First-principles data

Sb3Zr in P21/m / r2SCAN+D3 / volume: 26 Å³/atom
AlF32GeLiMgZn12 in P1, (110)-oriented surface / r2SCAN+rVV10 / surface energy: 0.7 J/m2
N2ThTi in Pmmn, (101)-oriented surface / r2SCAN / work function: 3.2 eV
ClGaMgS3Zn in P21/c / HSE06 / computed least direct gap: 3.92 eV / density: 3.06 g/cm³ / energy above competing phases: 33 meV/atom
BaCaCs2H6 in Fm-3m / PBEsol ΔSCF, scaled to measurement / estimated energy of Ce³⁺'s lowest 4f-5d absorption: 2.17 eV
CsCuHg2Si2Te6 in P-1 / r2SCAN+rVV10 / bulk modulus: 15 GPa
BeLaMgN4P in P1, site: La2 / PBEsol ΔSCF, scaled to measurement / estimated energy of Ce³⁺'s lowest 4f-5d absorption: 2.14 eV
C4Hf3Zr in Pm-3m / r2SCAN / volume: 13 Å³/atom